Simulation summary

Q: What does BLYP give for Au₂NiPd₃ (P4/mmm) (ferromagnetic configuration) (remark: doubtful: it includes the strain energy of another functional's geometry)?
A: The formation energy is 0.06 eV per atom.

Task: estimate the DFT (r2SCAN) result for Hf3ZrP4 (P3m1).
Answer: formation energy -1.47 eV per atom

Task: estimate the rev-vdW-DF2 result for (pentafluorophenyl)silver(I) (AgC₆F₅) (Cmcm).
Answer: formation energy -0.63 eV per atom

Q: What does RPA@r2SCAN give for InScS₂ (R3m)?
A: The formation energy is -1.57 eV per atom.

Q: What does PET-MAD-S 1.6+D3(BJ) (machine-learned potential) give for Zr2TiS3Se3 (R3)?
A: The formation energy is -1.62 eV per atom.

Task: estimate the DFT (PBEsol) result for FeO2Cl (C2/m) (remark: doubtful).
Answer: formation energy -0.66 eV per atom

Q: What does DFT (PBEsol) give for Si3C2Ge (C222)?
A: The formation energy is 0.22 eV per atom.

Task: estimate the MACE-MPA-0 (machine-learned potential) result for Co3Cu2Pd2Ni (P-4m2).
Answer: formation energy 0.10 eV per atom

Task: estimate the DFT (PBEsol) result for Sn₂PdAuNi₈ (P3m1).
Answer: formation energy -0.07 eV per atom

Task: estimate the PET-MAD-S 1.6 (machine-learned potential) result for Ga₃PtAg₃Ge₂ (P6̄2m).
Answer: formation energy 0.03 eV per atom

Task: estimate the MACE-MPA-0 (machine-learned potential) result for Pt₂IrTi₃Si₃ (P3m1).
Answer: formation energy -0.58 eV per atom

Q: What does MS-B86bl give for CoSeCl (C2/m) (remark: doubtful: it includes the strain energy of another functional's geometry)?
A: The formation energy is -0.47 eV per atom.

Q: What does vdW-DF-cx give for HgN3 (P21/c)?
A: The formation energy is 0.37 eV per atom.
Measurements on it find a formation enthalpy of 594.1 kJ/mol for Hg2(N3)2 (298 K).

Task: estimate the DFT-LDA result for TiGeO4 (C2/m) (remark: doubtful: it includes the strain energy of another functional's geometry).
Answer: formation energy -2.66 eV per atom

Task: estimate the PET-MAD-S 1.6 (machine-learned potential) result for BiAgCa₂Se₄ (P2/m).
Answer: formation energy -1.25 eV per atom

Task: estimate the OFR2 result for Sc₂NAs (R3̄m).
Answer: formation energy -1.61 eV per atom

Q: What does hybrid DFT (HSE06) give for GeSi3 (P-4m2) (remark: doubtful: it includes the strain energy of another functional's geometry)?
A: The formation energy is 0.01 eV per atom.

Task: estimate the DFT (PBEsol) result for Al₄Pt₂Ni (C2/m).
Answer: formation energy -0.63 eV per atom

Q: What does HSE06+D3(BJ) give for Pt₂SnS₂Se₄ (P3m1)?
A: The formation energy is -0.48 eV per atom.

Q: What does MACE-MPA-0 (machine-learned potential) give for Zn₃Mg₂Te₂O₃ (P1)?
A: The formation energy is -1.31 eV per atom.

Task: estimate the PET-MAD-S 1.6 (machine-learned potential) result for NbSnSe4 (C2/m) (remark: doubtful: it includes the strain energy of another functional's geometry).
Answer: formation energy -0.64 eV per atom

Q: What does DFT (r2SCAN) give for PtIrBaS₆ (P312)?
A: The formation energy is -0.61 eV per atom.

Task: estimate the WC result for Ni₅Si (C2/m) (remark: doubtful: it includes the strain energy of another functional's geometry).
Answer: formation energy -0.32 eV per atom

Q: What does DFT (PBEsol) give for SrCuSF (P4/nmm)?
A: The formation energy is -2.13 eV per atom.

Q: What does rVV10 give for C₁₀H₄F₂O₂Te (Pnma)?
A: The formation energy is -0.27 eV per atom.

Q: What does DFT (r2SCAN) give for zirconium dialuminide (ZrAl₂) (P6₂22)?
A: The formation energy is -0.14 eV per atom.
Measurements on ZrAl2 (P63/mmc) find a formation enthalpy of -169 kJ/mol (give or take 0.023, at 298 K, by solution calorimetry).

Q: What does DFT (r2SCAN) give for LuBiO2 (R-3m)?
A: The formation energy is -2.60 eV per atom.

Q: What does PBEsol+D3 give for Cs₃PSeS₂ (Cc) (remark: doubtful: it includes the strain energy of another functional's geometry)?
A: The formation energy is -1.19 eV per atom.

Task: estimate the rSCAN result for PbMnCdF6 (P312) (remark: doubtful: it includes the strain energy of another functional's geometry).
Answer: formation energy -2.65 eV per atom

Q: What does DFT (PBEsol) give for VO (F-43m) (remark: not the ground state; doubtful)?
A: The formation energy is -1.65 eV per atom.
In the lab, VO (face-centred cubic, Fm-3m) shows a formation enthalpy of -431.8 kJ/mol (298 K).

Q: What does DFT (PBEsol) give for PbBa₄Br₁₀ (I4/m)?
A: The formation energy is -2.12 eV per atom.

Task: estimate the DFT (r2SCAN) result for AlGa₄In₂P₇ (R3m).
Answer: formation energy -0.48 eV per atom